DFT results

Task: estimate the r²SCAN+rVV10 result for monoclinic Cr2F5 (#15).
Answer: net magnetization 0.0 μB per atom

Task: estimate the phonons alone in PBEsol, at 300 K result for hexagonal LiCuGe (#187).
Answer: electron MFP at 300 K 10.6 nm

Q: What does r²SCAN+U give for cubic CeMn3Cr4O12 (#204)?
A: The theoretical density is 5.75 g/cm^3 and the energy above the lowest-energy combination of other phases is 13 meV/atom.

Q: What does phonons at Γ and the response to a field (r²SCAN) give for LaAgOTe (P4/nmm) (temperature: 900, bands: hse06, carriers: holes, doping: 19)?
A: The total (electronic + ionic) dielectric constant passed to AMSET is 19.5 and the effective polar optical phonon energy ħω_po is 31 meV.

Task: estimate the r2SCAN result for the (103) surface of FePt2 (I4/mmm).
Answer: surface energy per unit area 1.8 J/m²

Q: What does Boltzmann equation in r²SCAN give for Er2Ti2O7 pyrochlore?
A: The mode-averaged phonon linewidth normalized by frequency at 300 K with the r2SCAN meta-GGA is 24.3 %.

Task: estimate the the Boltzmann equation for a metal (on r²SCAN's electron-phonon coupling, with PBEsol's spin-orbit correction) result for rhombohedral Y2SiTe (#166).
Answer: electron λ_mfp (300 K, r2SCAN, any SOC correction applied) 25.2 nm, intrinsic (phonon-limited) resistivity ρ_e-ph at T = 300 K (r²SCAN plus SOC correction, if any) 33.78 uOhm cm, electron mean free time in the Drude model at 300 K 46.1 fs, resistivity along the most resistive direction divided by that along the least resistive (r²SCAN, any spin-orbit correction included) 1.23 and minimum over directions of the phonon-limited resistivity ρ at 300 K (r2SCAN, with SOC correction if any) 31.70 uOhm cm

Task: estimate the r2SCAN result for orthorhombic Gd4Te7 (#50) (remark: the magnetic order is undecided).
Answer: net magnetization 0.0 μB per atom

Task: estimate the r²SCAN+DMFT on the frontier bands at 600 K, paramagnetic result for calcite-type VBO3 (#167) (bands: r2scan, kelvin: 600).
Answer: band gap in the paramagnetic state (frontier-band DMFT) 2.9 eV and single-axis long-lived local moment of the paramagnetic phase with the frontier bands treated in DMFT 2 μB

Task: estimate the r2SCAN result for tetragonal MgFeAl5 (#123).
Answer: net magnetization 0.0 μB per atom

Q: What does r2SCAN give for Bi5Ru2O12 (C2/m)?
A: The volume is 14 Å³ per atom.

Q: What does r²SCAN+rVV10, from the optical spectrum give for orthorhombic Ba3Au2O (#63)?
A: The plasma frequency ω_p of the free electrons is 2.32 eV.

Task: estimate the HSE06+D3 result for rhombohedral BiSbSeBr (#166) (temperature: 300).
Answer: 4-phonon scattering normalised by total scattering for heat-transporting modes at 300 K (phonon Boltzmann equation, HSE06 hybrid DFT) 14.1 % and phonon mean free path at 50% cumulative lattice thermal conductivity at 300 K (BTE, HSE06) 17.8 nm

Task: estimate the r2SCAN result for monoclinic Bi4CdO9 (#13).
Answer: theoretical density 8.81 g/cm^3, energy above the lowest-energy combination of other phases 32 meV/atom and cohesive energy 3.65 eV atom⁻¹

Task: estimate the r²SCAN0 result for rhombohedral BiAlO3 (#161).
Answer: enthalpy of formation -2.2 eV atom⁻¹

Task: estimate the r2SCAN result for orthorhombic Ca2In2O5 (#62).
Answer: bulk elastic modulus 109 GPa

Task: estimate the HSEsol result for ZnSiAsP (I212121).
Answer: enthalpy of formation -0.3 eV atom⁻¹

Q: What does r2SCAN give for a (210) slab of cubic Zr3Al2O (#213)?
A: The surface energy per unit area is 1.9 J/m².

Q: What does r²SCAN+D4 give for CeMo2O8 (P-3m1)?
A: The shear modulus is 19 GPa and the Young's modulus is 48 GPa.

Task: estimate the r2SCAN result for a (10-1) slab of monoclinic MgZn3O4 (#8).
Answer: surface energy per unit area 1.2 J/m²

Q: What does r²SCAN+rVV10, with independent particles give for hexagonal Y2PdSb2 (#186)?
A: The optical constant k of the film at 365 nm is 1.83 and the film RI at 365 nm is 2.72.

Task: estimate the HSE06 result for tetragonal NaAlTe2 (#140).
Answer: calculated bandgap 2.0 eV

Q: What does r²SCAN+rVV10 give for orthorhombic Y4ZnTe3 (#63)?
A: The bulk elastic modulus is 64 GPa.

Task: estimate the AMSET (on r²SCAN's bands) result for orthorhombic YAlSe3 (#62) (wavelength: 193, thickness: 2000, diameter: 80, bias: 5, gap: HSE06, bands: semilocal).
Answer: electron drift mobility in the photodiode 43.1 cm2/V·s and mobility μ_p of holes in the photodiode material 26.8 cm2/V·s

Q: What does r2SCAN give for a (10-11) slab of hexagonal BaZnGa (#187)?
A: The surface energy per unit area is 0.6 J/m².

Task: estimate the r2SCAN result for triclinic Bi3SbO7 (#2).
Answer: volume 15 Å³ per atom
In the lab, it shows a volume of 14.88 Å³/atom (diffraction).

Q: What does ensemble Monte Carlo (on r²SCAN's valleys corrected by HSE06, with an input set by hand) give for chalcopyrite CuAlS2 (bands: hse06, direction: fastest, kelvin: 300, field: 100, length: 50, height: 0.83) (remark: with an input chosen by hand)?
A: The peak electron drift velocity is 1.53 10⁷ cm/s, the field E at which electron v_d reaches 90% of v_max is 74 kV/cm, the electron peak-velocity field is 110 kV/cm, the drop in electron drift velocity from its peak to its value at twice the peak field is 22 %, the electron drift velocity at 100 kV/cm is 1.52 10⁷ cm/s and the average electron energy at 100 kV/cm is 0.210 eV.

Q: What does r2SCAN give for tetragonal Cu2AlBSe4 (#82)?
A: The shear modulus is 40 GPa and the Young's modulus is 104 GPa.

Q: What does r2SCAN give for monoclinic AgMgGaTe3 (#8)?
A: The bulk elastic modulus is 42 GPa.

Q: What does r²SCAN+D4, with independent particles give for rhombohedral Sb4Se2S (#166)?
A: The optical constant k of the film at 193 nm is 1.68 and the film RI at 193 nm is 0.90.

Q: What does r2SCAN give for a (001) slab of monoclinic Ag2HgGeSeS3 (#8)?
A: The surface energy per unit area is 0.3 J/m².

Q: What does r²SCAN, static, by perturbation theory give for cinnabar (HgS)?
A: The largest zero-frequency second-harmonic coefficient d for co-polarized fields is 21.82 pm/V and the powder-averaged static SHG coefficient is 15.06 pm/V.